Q: What does PBE give for PtLi (Pm-3m, #221)?
A: The volume is 13 Å³/atom.
As measured, PtLi (P-6m2) has a volume of 13.62 Å³/atom (diffraction).

Q: What does PBEsol give for copper indium sulfide (P3m1, #156)?
A: The energy relative to the I-42d structure is 74.45 meV/atom.